Computed values

With r²SCAN, we obtain for rutile MoO2 (space group P42/mnm) an a of 4.635 Å, a lattice parameter c of 3.189 Å, a ρ of 6.205 g cm⁻³, a mean nearest-neighbour distance of 1.998 Å and a minimum interatomic distance of 1.998 Å. As measured, MoO2 (P42/mnm) has a = 4.847, c = 2.814 Å (diffraction). As measured, MoO2 (P21/c) has a density of 6.47 g/cm³ (given as specific gravity). Calculations on a (110) slab of SnAg4Sb (space group P4/mmm) (d_slab = 10.5 Å) with r²SCAN yield a mean nearest-neighbour distance of 2.846 Å, a distance between the top and bottom atomic planes of the slab of 8.232 Å and a minimum interatomic distance of 2.833 Å. Calculations on Mg substituting for Zn in Y2ZnAl (space group Fm-3m) (1 in 8) with PET-OMat-S (machine-learned potential) yield an energy of substitution of 0.4 eV. With optB88-vdW, we obtain for a cadmium-on-aluminum substitution in langasite-type Ca3Al3Si2TaO14 (on 1 of 9 sublattice sites) (remark: doubtful: it includes the strain energy of another functional's geometry) an energy of substitution of 7.9 eV.